Computed values

Formula, Space group, Case, lab value, Method, Calculated Eg (direct) [eV]
Rb₂PdF₆(1 1 1), "Fm3̄m, cubic", 4.9-Å-thick slab, -, r²SCAN, 2.908
SnGeSe₄, "P4̄2c, tetragonal", -, -, BEEF-vdW, 0.730
Cd4ZnSeTe4, Cm, -, -, HSE06, 1.462
MgSiPAs, Cc, "(010) surface, 12.4 Å film", -, r²SCAN, 1.267
HfZrSSe₃, "Cm, monoclinic", "sheet, 1-layer slab", -, mBEEF, 1.057
Al₅PAsSb₃(112̄0), "R3m, rhombohedral", 8.4-Å-thick slab, -, LDA, 1.165
Cd₂ZnS₂Te(112̄0), "P3m1, trigonal", 6.2-Å-thick slab, -, HSE03+SOC, 2.141
RhTeBr, "C2/m, monoclinic", "sheet, 3L", -, HISS+SOC, 2.111
HfZrS₄, "C2/c, monoclinic", "sheet, 2L", -, r²SCAN+D3(BJ), 1.512
In3Ga2P5, I-4m2, "(100) surface, 6.0 Å film", -, HSE06, 1.522
Mg₃ZnO₄(1 0 0), "Imm2, orthorhombic", 5.2-Å-thick slab, -, vdW-DF-C09, 2.503
CdZn₃S₄(0 1 0), "Cm, monoclinic", 3.9-Å-thick slab, "Cd0.25Zn0.75S (alloy, P63mc): band gap = 3.2 eV (film, optical absorption)", HSE06, 3.957
MgZn₃S₃Se(112̄0), "P3m1, trigonal", 9.7-Å-thick slab, -, MS1, 2.829
InRhO₃(1 0 0), "Pnma, orthorhombic", 10.8-Å-thick slab, -, HISS, 2.811
LiCN₄H₂O, "P1̄, triclinic", "sheet, 1-layer slab", -, HSE12, 5.962
InGa₅N₆(1 0 0), "C2, monoclinic", 14.6-Å-thick slab, -, HSE06, 2.363